Simulation summary

At the SevenNet-0 (machine-learned potential) level, germania (space group C2/m, #12) (+1% uniaxial strain along [001]) shows a V/N of 22.3 Å3/atom. Experiment gives unstrained GeO2 (P42/mnm) a volume of 9.26 Å³/atom (diffraction).
According to PET-OMat-S (machine-learned potential), silver bismuth sulfide (space group R-3m, #166) has a V/N of 22.6 Å3/atom. Measurements on AgBiS2 (P-3m1) find a volume of 22.79 Å³/atom (diffraction).
At the BEEF-vdW level, Mg6Pt5Rh (space group Cmmm, #65) (-1.5% uniaxial strain along [010]) shows a V/N of 16.0 Å3/atom.
According to GGA-PBEsol, Mg2O8Ta3 (space group C2/m, #12) has a V/N of 11.7 Å3/atom.
At the HSE level, CrW3C2N2 (space group P3m1) shows a V/N of 9.6 Å3/atom.
At the GGA-PBEsol level, AgAlCuPt (space group Pmmm, #47) shows a V/N of 14.2 Å3/atom.
At the GGA-PBEsol level, B1 potassium bromide (-3% uniaxial strain along [111]) shows a V/N of 34.9 Å3/atom. Experimentally, unstrained KBr (Fm-3m) has a volume of 35.94 Å³/atom (diffraction).
According to GGA-PBEsol, FeLaN2 (space group P3121, #152) has a V/N of 13.6 Å3/atom.
At the r²SCAN level, Mg2Zn3Te5 (space group Imm2) shows a V/N of 30.5 Å3/atom.
According to SCAN+rVV10, Ca2Ga3LaPdPt2 (space group Amm2, #38) (at 3 GPa) has a V/N of 19.3 Å3/atom.
At the GGA-PBEsol level, AgAu6In2 (space group C2/m, #12) shows a V/N of 17.9 Å3/atom.
At the MACE-MPA-0 (machine-learned potential) level, LiZrNiIn (space group P4/nmm) shows a V/N of 17.0 Å3/atom.
At the r²SCAN level, CoPt4Ni3Si4 (space group Pm) (-3% biaxial strain in the (001) plane) shows a V/N of 12.4 Å3/atom.
According to DFT-LDA, NbO8TiV2 (space group P2/m, #10) (at 7.5 GPa) has a V/N of 9.8 Å3/atom.
According to r²SCAN, HfNi4Si4Ti (space group Cmmm, #65) has a V/N of 13.1 Å3/atom.
At the r²SCAN level, Co2Cu3In5 (space group P3m1, #156) (at 16 GPa) shows a V/N of 15.3 Å3/atom.
According to r²SCAN, Mo4Co3Ir (space group Pmm2) (at 6 GPa) has a V/N of 13.0 Å3/atom.
According to GGA-PBEsol, CaBi2SnO6 (space group R3) has a V/N of 14.7 Å3/atom.
According to GGA-PBEsol, Mg3STe2 (space group Imm2, #44) has a V/N of 29.3 Å3/atom.
According to GGA-PBEsol, Al2As2In3P3 (space group R3m, #160) (-2.4% biaxial strain in the (0001) plane) has a V/N of 23.6 Å3/atom.
At the TM level, rock-salt indium nitride shows a V/N of 12.6 Å3/atom. In experiments on InN (P63mc), the volume is 15.39 Å³/atom (diffraction).
At the DFT-LDA level, AuFeGa2Rh4 (space group P4/mmm, #123) (+1.5% biaxial strain in the (001) plane) shows a V/N of 13.5 Å3/atom.
At the optPBE-vdW level, BiInTeZn (space group R3m, #160) shows a V/N of 35.5 Å3/atom.
According to MACE-MPA-0 (machine-learned potential), CuGaSe6Ti2 (space group R3, #146) has a V/N of 21.1 Å3/atom.